When ordered CdS0.5Te0.5 in Pmn21 (1 GPa) is calculated with SCAN+rVV10, the cell volume per atom is 28.8 Å^3/atom. When Ga3AlNP3 in Pmm2 is calculated with r2SCAN+SOC, the cell volume per atom is 17.8 Å^3/atom. We ran r2SCAN on Ta2Pt3 in I4/mmm and found that its cell volume per atom is 16.5 Å^3/atom. When La2AlSi in Pmc21 is calculated with HSEsol+SOC, the cell volume per atom is 26.8 Å^3/atom. We ran B3LYP on PNbO4 in Cmcm and found that its cell volume per atom is 17.1 Å^3/atom. When actinium oxide in P-3m1 (8 GPa) is calculated with r2SCAN+rVV10, the cell volume per atom is 16.9 Å^3/atom. Experimentally, Ac2O3 (P-3m1) at ambient pressure has a volume of 18.16 Å³/atom (diffraction). When CdSnAsSb in R3m (uniaxial strain ε = +1.5% along [0001]) is calculated with r2SCAN, the cell volume per atom is 32.0 Å^3/atom. We ran HSE06 on Zr3SiS in Cmcm and found that its cell volume per atom is 19.1 Å^3/atom. When Rb2CdF2Cl2 in I4/mmm is calculated with HSE06, the cell volume per atom is 24.4 Å^3/atom. When D022 NbAl3 in I4/mmm (-0.8% biaxial strain in the (110) plane) is calculated with PBEsol, the cell volume per atom is 15.4 Å^3/atom. When Hg2SnGeAs4 in I-42m is calculated with HSE06, the cell volume per atom is 26.9 Å^3/atom. We ran r2SCAN on GaAlAsSb in P3m1 (8 GPa) and found that its cell volume per atom is 23.3 Å^3/atom.